{"formula": "Al3B5N8", "sg": "Cm, no. 8", "xc": "PBEsol", "theoretical widest gap near the Fermi level [eV]": 2.892, "theoretical gap between filled and empty levels [eV]": 2.892}
{"formula": "Zn6S5Se", "sg": "P3m1, no. 156", "xc": "PBE", "theoretical widest gap near the Fermi level [eV]": 1.475, "theoretical gap between filled and empty levels [eV]": 1.475}
{"formula": "ordered Al0.5Ga0.5N", "sg": "P3m1, no. 156", "xc": "HSE06@PBE", "theoretical widest gap near the Fermi level [eV]": 3.991, "theoretical gap between filled and empty levels [eV]": 3.991}
{"formula": "ordered InP0.25As0.75", "sg": "Amm2, no. 38", "case": "neutral indium-site vacancy (next to 4 As), 32-site supercell", "xc": "r2SCAN", "theoretical widest gap near the Fermi level [eV]": 0.309, "theoretical gap between filled and empty levels [eV]": 0.000}
{"formula": "SiO2", "sg": "I-4m2, no. 119", "case": "substitutional bismuth impurity at the silicon site (site 2 of 2), Bi doping level: 20%", "experiment": "undoped SiO2 (phase not stated): band gap 9.0 eV (300 K)", "xc": "HSE06", "theoretical widest gap near the Fermi level [eV]": 3.908, "theoretical gap between filled and empty levels [eV]": 1.527, "net spin moment of the cell [μB]": 1, "largest spin moment on one atom [μB]": 0.208}
{"formula": "AlGaSc2O6", "sg": "Cm, no. 8", "case": "substitutional chlorine impurity at the oxygen site (next to 1 Al, 1 Ga and 2 Sc), 1-in-24 replacement", "xc": "r2SCAN", "theoretical widest gap near the Fermi level [eV]": 2.765, "theoretical gap between filled and empty levels [eV]": 0.366}
{"formula": "ordered Zr0.5Ti0.5O2", "sg": "I-4m2, no. 119", "case": "-1% biaxial strain in the (001) plane", "experiment": "unstrained Zr0.5Ti0.5O2 (alloy, Pbcn): band gap 3.65 eV (diffuse reflectance at room temperature)", "xc": "LDA", "theoretical widest gap near the Fermi level [eV]": 2.345, "theoretical gap between filled and empty levels [eV]": 2.345}
{"formula": "pyrite PtP2", "xc": "HSE06", "theoretical widest gap near the Fermi level [eV]": 1.841, "theoretical gap between filled and empty levels [eV]": 1.841}
{"formula": "alpha-Ge3N4", "case": "neutral interstitial hydrogen, 28-site supercell", "xc": "PBE", "theoretical widest gap near the Fermi level [eV]": 2.061, "theoretical gap between filled and empty levels [eV]": 0.000}
{"formula": "Mg4TeSe3", "sg": "P-43m", "case": "Bi substituting for Se, 1 in 12", "xc": "SCAN", "theoretical widest gap near the Fermi level [eV]": 1.353, "theoretical gap between filled and empty levels [eV]": 0.000}
{"formula": "ordered Mg0.5Zn0.5O", "sg": "P3m1, no. 156", "case": "substitutional gallium impurity at the zinc site (site 1 of 2), Ga doping level: 12.5%", "experiment": "Mg0.5Zn0.5O (alloy): band gap 4.5 eV (film)", "xc": "RPBE", "theoretical widest gap near the Fermi level [eV]": 1.487, "theoretical gap between filled and empty levels [eV]": 0.000}
{"formula": "Sn2SiGeO8", "sg": "Immm, no. 71", "case": "neutral tin-site vacancy, 24-site supercell", "xc": "PBE+D3", "remark": "doubtful", "theoretical widest gap near the Fermi level [eV]": 0.608}
{"formula": "SnMgO2", "sg": "Pm, no. 6", "case": "neutral magnesium-site vacancy (site 1 of 3), 24-site supercell", "xc": "PBE0@PBE", "theoretical widest gap near the Fermi level [eV]": 2.317, "theoretical gap between filled and empty levels [eV]": 2.317}
{"formula": "InGaAl2O6", "sg": "Cm", "case": "Pb substituting for In, 1 in 4", "xc": "PBEsol", "theoretical widest gap near the Fermi level [eV]": 1.388, "theoretical gap between filled and empty levels [eV]": 0.000}
{"formula": "PtSn2S6", "sg": "P-3m1, no. 164", "xc": "PBE0@PBE", "theoretical widest gap near the Fermi level [eV]": 1.919, "theoretical gap between filled and empty levels [eV]": 1.919}
{"formula": "V2CoO6", "sg": "C2/m, no. 12", "case": "neutral vanadium-site vacancy, 27-site supercell", "xc": "PBEsol", "theoretical widest gap near the Fermi level [eV]": 0.207, "theoretical gap between filled and empty levels [eV]": 0.207}
{"formula": "WMoS2Se2", "case": "sheet, under +2.25% of biaxial strain in its plane", "xc": "HSE06", "theoretical widest gap near the Fermi level [eV]": 1.887, "theoretical gap between filled and empty levels [eV]": 1.887}
{"formula": "TiO2", "sg": "Imma, no. 74", "case": "+3% biaxial strain in the (100) plane", "experiment": "unstrained TiO2 (phase not stated): band gap 3.05 eV (above 800 K)", "xc": "r2SCAN", "theoretical widest gap near the Fermi level [eV]": 2.634, "theoretical gap between filled and empty levels [eV]": 2.634}
{"formula": "A-type Y2O3", "sg": "P-3m1", "case": "neutral Y interstitial, 30-atom cell", "experiment": "undoped Y2O3 (Ia-3): band gap 5.8 eV", "xc": "LDA", "theoretical widest gap near the Fermi level [eV]": 3.243, "theoretical gap between filled and empty levels [eV]": 0.000}
{"formula": "GaInPAs", "sg": "R3m, no. 160", "case": "substitutional zinc impurity at the indium site, Zn doping level: 14.3%", "xc": "PBE+D3", "theoretical widest gap near the Fermi level [eV]": 0.217, "theoretical gap between filled and empty levels [eV]": 0.000}
{"formula": "ordered WS0.25Se1.75", "sg": "P3m1, no. 156", "case": "substitutional arsenic impurity at the selenium site (site 2 of 7), 1-in-21 replacement", "xc": "GFN1-xTB (tight binding)", "theoretical widest gap near the Fermi level [eV]": 0.469, "theoretical gap between filled and empty levels [eV]": 0.000}
{"formula": "TiZnLa2O6", "sg": "R-3, no. 148", "case": "substitutional hafnium impurity at the lanthanum site, 1-in-6 replacement", "experiment": "undoped TiZnLa2O6 (P21/c): band gap 3.9 eV (powder, diffuse reflectance)", "xc": "HSE06", "theoretical widest gap near the Fermi level [eV]": 3.254, "theoretical gap between filled and empty levels [eV]": 0.257, "net spin moment of the cell [μB]": 1, "largest spin moment on one atom [μB]": 0.760}
{"formula": "AlGa2N3", "sg": "Cmc21, no. 36", "case": "neutral nitrogen-site vacancy (site 2 of 3), 24-site supercell", "experiment": "AlGa2N3 (alloy, P63mc): band gap 4.09 eV (film, photoluminescence peak)", "xc": "r2SCAN+rVV10", "theoretical widest gap near the Fermi level [eV]": 2.065, "theoretical gap between filled and empty levels [eV]": 0.000}
{"formula": "LiAgO", "sg": "P-42m", "case": "neutral Li-on-Ag antisite, 24-atom cell", "xc": "HSE06+D4", "theoretical widest gap near the Fermi level [eV]": 2.120, "theoretical gap between filled and empty levels [eV]": 2.120}
{"formula": "ordered Rb0.5K0.5Cl", "sg": "P4/mmm, no. 123", "case": "substitutional strontium impurity at the rubidium site, Sr doping level: 12.5%", "xc": "PBE", "theoretical widest gap near the Fermi level [eV]": 4.439, "theoretical gap between filled and empty levels [eV]": 0.000}
{"formula": "AlGa2P3", "sg": "P3m1, no. 156", "case": "neutral phosphorus-on-aluminum antisite defect (site 2 of 2), 36-site supercell", "xc": "rSCAN", "theoretical widest gap near the Fermi level [eV]": 0.530, "theoretical gap between filled and empty levels [eV]": 0.232}
{"formula": "Bi2Sb2Se3Te3", "sg": "P1", "xc": "r2SCAN+D4", "theoretical widest gap near the Fermi level [eV]": 0.287, "theoretical gap between filled and empty levels [eV]": 0.287}
{"formula": "Pb2HfTiO6", "sg": "Pm", "case": "neutral O vacancy (next to 2 Ti), 30-atom cell", "xc": "r2SCAN", "theoretical widest gap near the Fermi level [eV]": 1.573, "theoretical gap between filled and empty levels [eV]": 1.047}
{"formula": "ordered AlP0.5As0.5", "sg": "P3m1, no. 156", "case": "substitutional selenium impurity at the phosphorus site (site 3 of 3), 1-in-12 replacement", "xc": "optB88-vdW", "theoretical widest gap near the Fermi level [eV]": 1.190, "theoretical gap between filled and empty levels [eV]": 0.000}
{"formula": "4H-ZnS", "sg": "P63mc", "case": "In substituting for Zn (site 2 of 2), 25% In", "experiment": "undoped ZnS (4H, P63mc): band gap 3.85 eV", "xc": "r2SCAN+D3(BJ)", "remark": "doubtful: the moment doesn't fit the electron count, so bands are partly filled on this k-mesh", "theoretical widest gap near the Fermi level [eV]": 0.554, "theoretical gap between filled and empty levels [eV]": 0.000}
{"formula": "In2Ga2P3As", "sg": "Cmm2", "xc": "HSE06@PBE", "theoretical widest gap near the Fermi level [eV]": 1.297, "theoretical gap between filled and empty levels [eV]": 1.297}
{"formula": "LaTaO4", "sg": "Cmc21", "xc": "PBE0@PBE", "theoretical widest gap near the Fermi level [eV]": 6.012, "theoretical gap between filled and empty levels [eV]": 6.012}